Benchmark for NaNpO2(CO3) (Pmn21)

### Volume
| source | value | notes |
|---|---|---|
| r2SCAN+U | 14.22 Å³/atom | calculated |
| PET-OMat-S (machine-learned potential) | 14.97 Å³/atom | calculated |
| MACE-MPA-0 (machine-learned potential) | 14.94 Å³/atom | calculated |
| PBEsol | 14.36 Å³/atom | calculated |
| r²SCAN | 14.21 Å³/atom | calculated |
| lab | 14.16 Å³/atom | diffraction |

### Formation energy
| source | value | notes |
|---|---|---|
| PBEsol | -2.202 eV/atom | calculated |
| r²SCAN | -2.465 eV/atom | calculated |
| MACE-MPA-0 (machine-learned potential) | -2.393 eV/atom | calculated |
| r2SCAN+U | -2.479 eV/atom | calculated |
| lab | -1886 kJ/mol, or -2.443 eV/atom | formation enthalpy, 298.15 K, solution calorimetry in 1.00 M HCl |